Simulation summary

Task: estimate the DFT-PBEsol result for D022 TiAl3 (I4/mmm).
Answer: density of states within about 0.4 eV of the Fermi energy 0.466 states/eV per atom

Q: What does DFT-HSE06 give for the CdMg$_2$O$_4$Zn (11$\bar{2}$0) surface (P3m1) (5.0 Å thick)?
A: The calculated E$_g$ (direct) is 3.118 eV.

Q: What does DFT-r2SCAN give for NiSn$_3$Sr (I4mm)?
A: The density of states within about 0.4 eV of the Fermi energy is 0.334 states/eV per atom.

Task: estimate the DFT (LDA) result for I$_6$InRbTlY (R3).
Answer: cell volume per atom 42.6 Å^3/atom

Task: estimate the AM05+SOC result for M'-YTaO4 (P2/c).
Answer: calculated largest energy gap near the Fermi level 4.022 eV and calculated E$_{LUMO}$ − E$_{HOMO}$ 4.022 eV
In the lab, it shows an optical gap of 5.1 eV (at an unstated temperature, from absorption and luminescence, on a powder).

Task: estimate the rVV10 result for Se$_4$SnZr (Pmn2$_1$).
Answer: lowest optical-branch frequency at the BZ center (negative for an imaginary mode) 18.03 cm-1

Task: estimate the DD-RSH-CAM result for rhenium substituting for indium in orthorhombic InLaO$_3$ (Pnma) (1 in every 8 substituted).
Answer: calculated largest energy gap near the Fermi level 2.162 eV, calculated E$_{LUMO}$ − E$_{HOMO}$ 1.953 eV and total spin moment per cell 2 Bohr magnetons

Q: What does HSE06+D3 give for a sheet of SbAsTe3 (C2/m) (2 layers)?
A: The calculated bandgap energy is 0.68 eV.

Task: estimate the PET-MAD-S 1.6 (machine-learned potential) result for the CaF$_6$W (001) surface (Fm$\bar{3}$m) (12.6 Å thick).
Answer: surface energy 0.26 J m-2

Q: What does DFT-r2SCAN give for the HgLi$_2$Se$_4$Si (100) surface (I$\bar{4}$2m) (8.6 Å thick)?
A: The ionisation energy is 5.06 eV.

Q: What does DFT-PBEsol give for the (100) surface of SrPdAuSi2 (I-4m2) (8.7 Å film)?
A: The surface energy is 1.08 J m-2.

Q: What does DFT-HSE06 give for the In$_3$Ru (100) surface (Pnma) (7.3 Å thick)?
A: The calculated bandgap energy is 0.00 eV.

Task: estimate the DFT-HSE06 result for LaGaN2 (P3121).
Answer: cell volume per atom 15.1 Å^3/atom

Task: estimate the HSE12s result for the Fe$_3$MnNi (11$\bar{2}$0) surface (R3m) (6.1 Å thick) (remark: doubtful).
Answer: WF 3.60 eV

Task: estimate the DFT-PBEsol result for gallium substituting for mercury in Ag$_2$HgS$_4$Si (I$\bar{4}$2m) (1 in every 4 substituted) (remark: doubtful).
Answer: total spin moment per cell 0.185 Bohr magnetons and maximum atom-resolved spin moment 0.043 Bohr magnetons

Task: estimate the PET-OMAD-S (machine-learned potential) result for Ti substituting for Ta (next to 10 Co and 2 Rh) in Ta3RhCo8 (P2/m) (1 in 6).
Answer: substitutional energy -0.17 eV

Task: estimate the AM05 result for the As$_2$SSc$_3$ (010) surface (Immm) (10.7 Å thick).
Answer: calculated bandgap energy 0.00 eV

Q: What does DFT-r2SCAN give for Nb substituting for Te in AuCuTeSe3 (P21/m) (1 in 4)?
A: The substitutional energy is 1.78 eV.

Task: estimate the DFT-PBEsol result for a neutral scandium vacancy in BiCu$_2$Sc$_2$ (P4/mbm) (30-atom cell, μ$_i$ = μ$_i$(pure element)).
Answer: formation enthalpy 2.87 eV

Task: estimate the DFT-PBEsol result for the Sb$_2$Sr$_2$Te (100) surface (I4/mmm) (4.3 Å thick).
Answer: electron affinity (EA) 3.30 eV

Task: estimate the r²SCAN-L result for the AlTa$_2$ (101) surface (I4/mcm) (13.9 Å thick).
Answer: WF 4.11 eV

Task: estimate the PBEsol+SOC result for a (001)-cut slab of SiTiZr (around 7 Å in thickness, indices relative to the ordered structure's axes).
Answer: density of states within about 0.2 eV of the Fermi energy 1.196 states/eV per atom

Q: What does DFT-r2SCAN give for the C$_2$Y$_3$ (11$\bar{2}$0) surface (R$\bar{3}$m) (5.4 Å thick)?
A: The average distance from each atom to its closest neighbor is 2.312 Å, the film thickness (nucleus to nucleus) is 3.469 Å and the minimum nearest-neighbour distance is 2.241 Å.

Q: What does DFT-HSE06 give for Au$_2$Nb$_5$ (I4/mmm)?
A: The density of states within about 0.4 eV of the Fermi energy is 0.731 states/eV per atom.

Q: What does PET-OMat-S (machine-learned potential) give for NiPbSn$_2$Sr (Imm2)?
A: The compression modulus is 53 GPa.

Q: What does DFT-PBEsol give for Li2HCl (R-3m) (remark: without LO-TO splitting)?
A: The highest optical phonon frequency at Γ is 752 cm-1.

Q: What does DFT (LDA) give for a (100)-cut slab of Ni$_3$Rh (approximately 8 Å in thickness, {0001}-oriented with respect to the parent hexagonal axes)?
A: The magnetic moment per atom is 0.70 μB/atom.

Q: What does HSE06+D3(BJ) give for bromine substituting for tellurium in 1T-HfTe$_2$ (1 in every 18 substituted)?
A: The substitutional energy is -0.62 eV.

Q: What does DFT-PBEsol give for a neutral arsenic vacancy (site 2 of 2) in Al$_5$As$_2$GaSb$_4$ (P3m1) (48-atom supercell) (remark: doubtful)?
A: The total spin moment per cell is 0.333 Bohr magnetons and the maximum atom-resolved spin moment is 0.030 Bohr magnetons.

Q: What does DFT-PBEsol give for mercury substituting for zinc in ordered Hf$_{0.5}$Ti$_{0.5}$Zn (Fm$\bar{3}$m) (1 in every 16 substituted)?
A: The density of states within about 0.4 eV of the Fermi energy is 0.640 states/eV per atom.

Q: What does DFT-r2SCAN give for a neutral hafnium vacancy in BiCuHfS$_4$ (Imma) (28-atom supercell)?
A: The mean radial displacement of the defect's first coordination shell (positive outward) is 0.074 Å and the maximum host-atom displacement Δr$_{max}$ is 0.310 Å.

Task: estimate the rVV10 result for ruthenium substituting for tantalum in S$_2$Ta (R$\bar{3}$m) (1 in every 8 substituted).
Answer: density of states within about 0.4 eV of the Fermi energy 0.380 states/eV per atom